Computed values

Q: What does LDA give for S2Te (space group C2, #5)?
A: The theoretical bandgap energy is 0.98 eV.

Q: What does r2SCAN give for AlBiO6Zn2 (space group R3, #146) (remark: doubtful: the result may have an error that comes from the set-up or the analysis)?
A: The longest Zn–X distance (X = first-shell neighbor) is 2.255 Å.

Task: estimate the LDA result for CuInSn (space group P42/mmc, #131).
Answer: atomic volume 20.5 Å^3/atom

Task: estimate the optB88-vdW result for F9Lu2Sc (space group R-3, #148) (remark: doubtful: it includes the strain energy of another functional's geometry).
Answer: formation energy referenced to the P-3m1 phases of LuF3 and ScF3 3.979 meV atom⁻¹

Task: estimate the HISS result for Bi2CuO6Ru (space group R3, #146) (P = 2 GPa) (remark: not the ground state; doubtful).
Answer: theoretical bandgap energy 1.59 eV

Task: estimate the PBEsol result for Li4Sb2Sr (space group R-3m, #166).
Answer: theoretical min. direct gap 1.457 eV

Q: What does PET-OMAD-S (machine-learned potential) give for HfO4Si (space group I41/amd, #141) (P = 10 GPa)?
A: The κ_l,avg (300 K) is 22.79 W/m·K, the κ_lat ⊥ c at 300 K is 22.44 W/m·K, the κ_ph ∥ c at 300 K is 23.50 W/m·K and the mean phonon thermal conductivity κ_ph at 300 K, excluding phonon-isotope scattering is 22.98 W/m·K.
In the lab, HfO4Si (I41/amd) at ambient pressure shows a thermal conductivity of 11 W/(m K) (polycrystal, 295 K) and a thermal conductivity of 13.3 W/(m K) (polycrystal, 97.6% dense, 303 K, laser flash and hot disk).

Task: estimate the rVV10+SOC result for AsCsLi4PRb (space group Pmm2, #25).
Answer: E_form -0.61 eV/atom

Q: What does MS0 give for CuGa2Pt4Y (space group P4/mmm, #123) (in the YRh4CuGa2 lattice)?
A: The electronic DOS in a window of about ±0.2 eV centered on the Fermi energy is 0.534 states/eV per atom.

Q: What does HSEsol give for B2O3PbS3Zr (space group P1, #1)?
A: The theoretical bandgap energy is 3.23 eV.

Task: estimate the optB88-vdW result for TiNb3W2Al2 (space group I4mm).
Answer: electronic DOS in a window of about ±0.4 eV centered on the Fermi energy 0.667 states/eV per atom

Q: What does PBEsol give for monoclinic NiP2 (space group C2/c) (+1.5% biaxial strain in the (010) plane) (remark: without LO-TO splitting)?
A: The highest phonon wavenumber at q = 0 (without LO–TO splitting) is 448 cm⁻¹.

Task: estimate the LDA result for HfIn3N4 (space group Pm-3m).
Answer: E_form -0.59 eV/atom

Task: estimate the AM05 result for RuSnZr (space group P-62m, #189) (in the ZrRuAl lattice).
Answer: electronic DOS in a window of about ±0.2 eV centered on the Fermi energy 0.679 states/eV per atom, near-E_F spin polarization 1.72 % and maximum atom-resolved spin moment 0.078 Bohr magnetons

Task: estimate the HSE06 result for VRh3 (space group Pm-3m) (+1.5% uniaxial strain along [111], other dimensions held) (remark: without LO-TO splitting).
Answer: highest phonon wavenumber at q = 0 (without LO–TO splitting) 250 cm⁻¹

Task: estimate the HSE06 result for AgCsMgS2 (space group Cmme, #67) (-3% equibiaxial strain in (010)).
Answer: longest S–X distance (X = first-shell neighbor) 2.459 Å and out-of-plane strain ε_⊥ for the (010) orientation 1.840 %